First-principles data

Q: What does PBEsol give for LaMg6Ca (P-6m2, #187)?
A: The lowest optical phonon at the zone centre (negative if imaginary) is 51.20 cm⁻¹, the resistivity from phonons at 300 K (in the basal plane) is 77.96 μΩ cm, the resistivity from phonons at 300 K (along c) is 102.3 μΩ cm, the electron-phonon coupling constant λ is 0.684 and the electrons' mean free path at 300 K is 2.566 nm.

Task: estimate the GAM result for InCu4Mn (F-43m, #216).
Answer: formation energy -0.08 eV per atom

Task: estimate the HSE12s result for GaW2 (I4/mcm, #140).
Answer: theoretical band gap 0.00 eV

Q: What does HSE06 give for Ga2Al2Ba (I4/mmm, #139)?
A: The formation energy is -0.43 eV per atom.

Q: What does LDA give for GeC (Imm2) (remark: without LO-TO splitting)?
A: The highest zone-center phonon frequency is 983 cm⁻¹.

Task: estimate the DD-PBE0 result for Na2LaO6I (R-3) (-2% biaxial strain in the (11-20) plane).
Answer: theoretical smallest direct gap 6.100 eV

Q: What does TASK give for CsScS2O8 (P-3m1) (remark: doubtful)?
A: The hole mass (harmonic mean over directions) is 3.672 m_e.

Task: estimate the DSH result for InGaZnO4 (R3m) (at 16 GPa).
Answer: theoretical band gap 4.65 eV
When InGaZnO4 (R-3m) at ambient pressure is measured, the band gap is 3.5 eV (single crystal).

Task: estimate the PET-OMAD-S (machine-learned potential) result for In4Sn4BiSb3 (P-43m).
Answer: volume 31.3 Å³ per atom

Q: What does r2SCAN+rVV10 give for TiZrSi2 (Pmc21, #26)?
A: The volume is 16.2 Å³ per atom.

Q: What does LDA give for B3P2Bi (P3m1)?
A: The density of states within about 0.4 eV of the Fermi level is 0.101 states/eV per atom.

Task: estimate the PBEsol result for BeSrSbH (P3m1, #156).
Answer: elastic Debye temperature 364.1 K

Q: What does rev-vdW-DF2 give for NiZnSb (F-43m, #216)?
A: The density of states within about 0.2 eV of the Fermi level is 0.390 states/eV per atom, the mean Fermi velocity is 8.216 10⁵ m/s, the Drude plasma energy (mean over directions) is 6.541 eV and the resistivity times mean free path, ρλ (mean over directions) is 10.05 10⁻¹⁶ Ω m².

Task: estimate the r2SCAN result for LaAcAg2Se4 (P2/m, #10).
Answer: theoretical smallest direct gap 2.392 eV

Q: What does PBEsol+U+SOC give for DyTi2Co2 (I4/mmm) (+1.5% uniaxial strain along [100], other dimensions held) (remark: doubtful: the run may have ended in a false, metastable or unconverged electronic or spin state)?
A: The largest orbital moment on one atom, in size is 2.183 μB.

Q: What does HSE03 give for Al2GaFe3 (P4/mmm, #123) (remark: doubtful: it relaxed to a cell whose proportions differ from the given one's by over 8%)?
A: The density of states within about 0.2 eV of the Fermi level is 0.299 states/eV per atom, the spin polarisation near the Fermi level is -32.80 % and the largest spin moment on one atom is 2.878 μB.

Task: estimate the PBEsol result for GaYCO (R-3m, #166) (remark: without LO-TO splitting).
Answer: highest zone-center phonon frequency 649 cm⁻¹

Q: What does DD-r2SCANH give for Zn5CdSSe5 (Pm, #6) (lattice parameters set to MgZn5SSe5 values)?
A: The theoretical band gap is 2.76 eV.

Q: What does r2SCAN+D4+SOC give for ZnCu2SiS2Te2 (C2, #5) ((001) plane strained biaxially by +0.75%)?
A: The theoretical band gap is 1.06 eV.

Q: What does MS0 give for RuMo2W3 (P4/mmm, #123)?
A: The formation energy is 0.10 eV per atom.

Q: What does PBEsol give for LiCsTeBr4Cl2 (C2, #5)?
A: The formation energy is -1.17 eV per atom.

Task: estimate the PBEsol result for Zr2HfGa5 (I4mm).
Answer: formation energy -0.53 eV per atom

Q: What does r2SCAN give for In2AuCa (Cmcm, #63)?
A: The density is 8.196 g/cm³, the mean distance to the nearest neighbour is 2.899 Å, the lattice constant a is 4.577 Å, the lattice constant b is 10.83 Å, the lattice constant c is 7.632 Å and the mean distance from Au to its 9 nearest neighbours is 2.972 Å.
In the lab, it shows a = 4.564, b = 10.748, c = 7.597 Å (single crystal, single-crystal X-ray diffraction, on the paper's own axes).

Task: estimate the PBEsol result for AuAgCu2 (P2/m, #10).
Answer: density of states within about 0.2 eV of the Fermi level 0.304 states/eV per atom, mean Fermi velocity 10.21 10⁵ m/s, shear modulus (Hill average) 41.89 GPa, Young's modulus (Hill average) 115.2 GPa, Poisson's ratio (Hill average) 0.374 and longitudinal speed of sound in a polycrystal 4.085 km/s